Calculated properties

At the LDA level, CeRuPO (P4/nmm) (P = 10 GPa) shows a net magnetic moment of 0.08 μB/atom. When CeRuPO (tetragonal ZrCuSiAs type, P4/nmm) at ambient pressure is measured, the saturation moment per atom is 0.1075 μB (single crystal, along c, 2 K, SQUID magnetization). At the PBEsol level, W4VN5 (I4/m) shows a volume of 9.9 Å³/atom. According to vdW-DF-cx, an isolated sheet of Pb2SSe (biaxial in-plane strain ε = +0.5%) (remark: doubtful) has a mean electron effective mass of 0.14 m_e. According to r²SCAN+D4, calcite CaCO3 (R-3c) (-0.8% biaxial strain in the (0001) plane) has a mean electron effective mass of 1.87 m_e.